1. MgPbSnSe<sub>3</sub> (P3m1): MACE-MPA-0 (machine-learned potential) (remark: without LO-TO splitting) highest zone-center phonon frequency 237 cm-1
2. Ti<sub>3</sub>Pd<sub>3</sub>GeSi<sub>2</sub> (Imm2): GGA-PBEsol onset of strong absorption (10 per μm) 1.533 eV, reflectance at 589 nm 63.97 %, refractive index at 589 nm 4.762, extinction coefficient at 589 nm 4.434, refractive index at 193 nm 1.141, extinction coefficient at 193 nm 2.647
3. Li<sub>2</sub>BaCrO<sub>4</sub> (I-42m): GGA-PBEsol elastic constant C33 118.4 GPa, elastic constant C44 22.91 GPa, largest spin moment on one atom 1.543 μB, Poisson's ratio (Hill average) 0.340, longitudinal speed of sound in a polycrystal 5.317 km/s, transverse speed of sound in a polycrystal 2.620 km/s
4. Mg<sub>2</sub>CdZn<sub>2</sub>S<sub>5</sub> (I-4m2): SevenNet-0 (machine-learned potential) lowest optical phonon at the zone centre (negative if imaginary) 50.61 cm⁻¹
5. Mn<sub>4</sub>ZrFe<sub>5</sub> (P4/mmm), pressure: 6 GPa: r2SCAN+rVV10 density of states within about 0.2 eV of the Fermi level 0.834 states/eV per atom, spin polarisation near the Fermi level 17.32 %, largest spin moment on one atom 3.057 μB
6. LiO (P6<sub>3</sub>/mmc), from an initial WZ structure: LDA (VWN) (remark: doubtful) mean Fermi velocity 1.844 10⁵ m/s
7. Y2MnNi4P3 (P-4m2): GGA-PBEsol lowest optical phonon at the zone centre (negative if imaginary) 113.5 cm⁻¹
8. AuPd<sub>4</sub> (R-3m): RPA@r2SCAN energy relative to the I4/mmm structure 21.08 meV/atom
9. FePt<sub>2</sub>Zn (P4/mmm), (001) in-plane biaxial strain of +2.4%: SOGGA (remark: doubtful) magnetocrystalline anisotropy (positive for an easy axis) -0.199 meV/atom, magnetocrystalline anisotropy per volume (positive for an easy axis) -2.314 MJ/m³
10. Ti<sub>2</sub>ZnO (Cmcm): r²SCAN density of states within about 0.2 eV of the Fermi level 0.680 states/eV per atom
11. Mg<sub>2</sub>ScAs<sub>2</sub> (P-3m1): HSE06+D3(BJ) density of states within about 0.2 eV of the Fermi level 0.346 states/eV per atom
12. WAs (Cmcm), (001) in-plane biaxial strain of +1.5%: HSE density of states within about 0.4 eV of the Fermi level 0.387 states/eV per atom, energy relative to the unstrained cell 7.226 meV/atom, mean in-plane stress, positive in tension 4.733 GPa
13. C<sub>10</sub>H<sub>24</sub>N<sub>2</sub>NiO<sub>6</sub> (C2), pressure: 2 GPa: rVV10 volume 7.7 Å³/atom; vs experiment: C10H24N2NiO6 (C2) at ambient pressure: volume 8.98 Å³/atom (293 K, diffraction)
14. MgGeO<sub>3</sub> (P2<sub>1</sub>/m): HSE06+D3 calculated band gap 5.21 eV; vs experiment: MgGeO3 (Pbca): optical gap 5.68 eV (polycrystal, 295 K, diffuse reflectance)
15. CsLuCdS<sub>3</sub> (Cmcm): optB88-vdW mean electron effective mass 0.30 m_e
16. In<sub>2</sub>PdAu<sub>3</sub>Sn<sub>3</sub> (P3m1): WC calculated band gap 0.00 eV
17. TiP (I4<sub>1</sub>md): HSE largest spin moment on one atom 0.634 μB
18. Mg<sub>2</sub>AgO<sub>6</sub>I (R3), R3-type order, 100% pairs of dissimilar atoms: r²SCAN volume 11.7 Å³/atom
19. C<sub>2</sub>H<sub>4</sub>S<sub>2</sub> (Pna2<sub>1</sub>): r2SCAN+D3(BJ) calculated band gap 2.19 eV
20. MgSc<sub>2</sub>Se<sub>2</sub>S<sub>2</sub> (C2): DD-r2SCANH calculated band gap 3.80 eV
21. BaSrSn<sub>2</sub>Se<sub>4</sub> (P2/m): DD-PBE0 calculated smallest direct gap 1.521 eV
22. Ru<sub>3</sub>In<sub>2</sub>B<sub>2</sub> (Cmmm): TM formation energy -0.13 eV/atom
23. MgZn<sub>2</sub>Cl<sub>6</sub> (C2/m): r2SCAN+rVV10 mean distance from the Zn site to its 6 nearest neighbours 2.459 Å
24. ZrTi<sub>2</sub>Pt<sub>3</sub>Si<sub>3</sub> (P3m1): PET-OMat-S+D3(BJ) (machine-learned potential) lowest optical phonon at the zone centre (negative if imaginary) 72.80 cm⁻¹